Computed values

* Ti<sub>2</sub>Mn<sub>2</sub>Rh<sub>2</sub>GeSi (P-4m2, No. 115): r²SCAN mean atomic volume 12.8 Å3/atom
* Ti3Nb (P63/mmc): r²SCAN mean atomic volume 17.5 Å3/atom
* LaNi<sub>3</sub>Si<sub>2</sub> (P6<sub>3</sub>/mmc, No. 194): r²SCAN mean atomic volume 15.4 Å3/atom
* CaIr<sub>6</sub>Si<sub>4</sub> (P-6m2, No. 187): r²SCAN mean atomic volume 14.7 Å3/atom
* KPu<sub>4</sub>S<sub>8</sub> (C2/m, No. 12): r2SCAN+rVV10 mean atomic volume 32.3 Å3/atom
* C<sub>7</sub>H<sub>9</sub>N (Fdd2, No. 43): r2SCAN+rVV10 mean atomic volume 8.9 Å3/atom; vs lab value: volume 9.48 Å³/atom (120 K, diffraction)
* Sr<sub>2</sub>Zn<sub>3</sub>In<sub>5</sub> (Ibam, No. 72): r²SCAN mean atomic volume 24.8 Å3/atom
* Tm2RuB6 (Pbam): r²SCAN mean atomic volume 10.3 Å3/atom
* K<sub>3</sub>LiZr<sub>3</sub>S<sub>8</sub> (R-3m, No. 166): r²SCAN mean atomic volume 24.3 Å3/atom
* Ag<sub>8</sub>Zn<sub>4</sub>Ga (C2/m, No. 12): r²SCAN mean atomic volume 16.2 Å3/atom
* ScNbCu (P4/nmm, No. 129): r²SCAN mean atomic volume 17.4 Å3/atom
* Ag<sub>5</sub>GaCl<sub>8</sub> (I-4, No. 82): r2SCAN+rVV10 mean atomic volume 27.0 Å3/atom
* Mg<sub>5</sub>PdIn<sub>2</sub>Ga<sub>2</sub> (P4/mbm, No. 127): r²SCAN mean atomic volume 20.7 Å3/atom
* Mg<sub>9</sub>Sn<sub>5</sub> (R-3, No. 148): r²SCAN mean atomic volume 24.0 Å3/atom
* Y<sub>3</sub>Rh<sub>4</sub>Ge<sub>4</sub> (Immm, No. 71): r²SCAN mean atomic volume 18.8 Å3/atom
* Y<sub>2</sub>Cu<sub>2</sub>Zn (Immm, No. 71): r²SCAN mean atomic volume 19.5 Å3/atom